DFT results

C18H38N4O7 (space group No. 5) by r²SCAN+rVV10 → modulus of rigidity 5.2 GPa, tensile modulus 13.9 GPa, negative ratio of transverse to axial strain 0.33, ρ_calc 1.29 g/cm³, modulus of hydrostatic compression 12.6 GPa, elastic anisotropy (universal index) 3.4
CuSrBaGe2Si (space group No. 69) by DFT-r2SCAN → modulus of rigidity 44.1 GPa, tensile modulus 105 GPa, negative ratio of transverse to axial strain 0.19, ρ_calc 5.14 g/cm³, modulus of hydrostatic compression 56.8 GPa, elastic anisotropy (universal index) 0.26
SnNiF4 (space group No. 2) by r²SCAN+U → modulus of rigidity 31.5 GPa, tensile modulus 74.2 GPa, negative ratio of transverse to axial strain 0.18, ρ_calc 5.24 g/cm³, modulus of hydrostatic compression 35.9 GPa, elastic anisotropy (universal index) 0.65
V2HfScO6 (space group No. 1) by r²SCAN+U → modulus of rigidity 82.8 GPa, tensile modulus 217 GPa, negative ratio of transverse to axial strain 0.31, ρ_calc 6.20 g/cm³, modulus of hydrostatic compression 189 GPa, elastic anisotropy (universal index) 0.12
Tb2Ti2O7 (space group Fd-3m) by DFT-r2SCAN → modulus of rigidity 112 GPa, tensile modulus 284 GPa, negative ratio of transverse to axial strain 0.27, ρ_calc 6.74 g/cm³, modulus of hydrostatic compression 207 GPa, elastic anisotropy (universal index) 0.01 [experimental value: density = 6700 kg/m³, or 6.7 g/cm³, bulk modulus = 199 GPa (high-pressure X-ray diffraction)]
BiZr3Te (space group No. 11) by r²SCAN+rVV10 → modulus of rigidity 42.9 GPa, tensile modulus 109 GPa, negative ratio of transverse to axial strain 0.27, ρ_calc 8.25 g/cm³, modulus of hydrostatic compression 73.0 GPa, elastic anisotropy (universal index) 0.98
BaAg2GeSe2S2 (space group C2) by r²SCAN+rVV10 → modulus of rigidity 17.3 GPa, tensile modulus 45.6 GPa, negative ratio of transverse to axial strain 0.32, ρ_calc 5.41 g/cm³, modulus of hydrostatic compression 38.7 GPa, elastic anisotropy (universal index) 0.70
In4Mg2Ba3 (space group No. 12) by DFT-r2SCAN → modulus of rigidity 16.0 GPa, tensile modulus 40.7 GPa, negative ratio of transverse to axial strain 0.27, ρ_calc 4.88 g/cm³, modulus of hydrostatic compression 28.8 GPa, elastic anisotropy (universal index) 0.74
NiIn2S4 (space group Imma) by DFT-r2SCAN → modulus of rigidity 33.0 GPa, tensile modulus 87.2 GPa, negative ratio of transverse to axial strain 0.32, ρ_calc 4.72 g/cm³, modulus of hydrostatic compression 81.6 GPa, elastic anisotropy (universal index) 1.1 [experimental value: NiIn2S4 (spinel, Fd-3m): density = 4.71 g/cm³ (298 K)]
NbP4O12 (space group No. 15) by DFT-r2SCAN → modulus of rigidity 30.8 GPa, tensile modulus 69.7 GPa, negative ratio of transverse to axial strain 0.13, ρ_calc 3.02 g/cm³, modulus of hydrostatic compression 27.0 GPa, elastic anisotropy (universal index) 2.6
Sr2MnCrO6 (space group P4/mmm) by r²SCAN+U → modulus of rigidity 115 GPa, tensile modulus 286 GPa, negative ratio of transverse to axial strain 0.25, ρ_calc 5.68 g/cm³, modulus of hydrostatic compression 188 GPa, elastic anisotropy (universal index) 0.16
GaNi4La2As3 (space group No. 115) by DFT-r2SCAN → modulus of rigidity 58.7 GPa, tensile modulus 152 GPa, negative ratio of transverse to axial strain 0.29, ρ_calc 7.92 g/cm³, modulus of hydrostatic compression 123 GPa, elastic anisotropy (universal index) 0.27